DFT results

[r2SCAN+rVV10] triclinic CoSr2SbO6 in P-1: site magnetic moment (max.) = 2.90 μ_B, spontaneous magnetization = 0.00 T
[DFT-r2SCAN] orthorhombic Pb4GaCs3 in Cmc2_1: average volume per atom = 48.6 Å³ per atom
[r2SCANh] FrCuF3 in C2/c: Eg (r2SCANh) = 3.51 eV, difference between the direct and fundamental band gaps (r2SCANh) = 0.00 eV
[DFT-r2SCAN] hexagonal Be2U6Li in P6/mmm: formation enthalpy = 0.05 eV atom⁻¹
[r2SCAN+U] cubic SnMnF6 in Fm-3m: site magnetic moment (max.) = 4.27 μ_B, spontaneous magnetization = 0.00 T, ferromagnetic stabilization energy relative to the lowest competing magnetic order = -7.4 meV per magnetic atom
[DFT-HSE06] Cs2CuP in Cmcm: calculated VBM–CBM gap = 1.67 eV
[DFT-r2SCAN] rhombohedral Bi2Ba5O9Cl2 in R-3m: formation enthalpy = -2.27 eV atom⁻¹
[DFT-r2SCAN] orthorhombic Fe2MnN in C222_1: density = 6.89 g cm⁻³, ΔE vs. competing phases = 190 meV/atom, cohesion energy = 4.44 eV atom⁻¹, Fermi-level density of states = 0.29 per eV per atom
[DFT-HSE06] tetragonal HgCs2GePo4 in I-42m: calculated VBM–CBM gap = 0.73 eV
[PBEsol+DMFT at 600 K] MnRuBr5 in C2/m, double counting: following, kelvin: 600: share of the density of states projected onto magnetic ions at the poorer edge of that gap = 76 %
[r2SCAN+rVV10] monoclinic TaRb2CsTe5 in Cm: net spin moment = 0.00 μB/atom
[DFT-r2SCAN] tetragonal Hg4CsSb3 in P4/mmm: average volume per atom = 31.2 Å³ per atom
[r2SCAN+rVV10] tetragonal BaHI in P4/nmm: average volume per atom = 28.5 Å³ per atom; vs experiment: volume 28.73 Å³/atom (diffraction)
[DFT-PBE] tetragonal GaCaN in P4/nmm: average volume per atom = 16.2 Å³ per atom; vs experiment: volume 16.05 Å³/atom (diffraction)
[DFT-HSE06] rhombohedral ULiSe2 in R-3m: calculated smallest direct band-gap energy Eg,dir = 0.29 eV, density = 6.79 g cm⁻³
[DFT-r2SCAN] TiMnGe in P-62m: average volume per atom = 15.3 Å³ per atom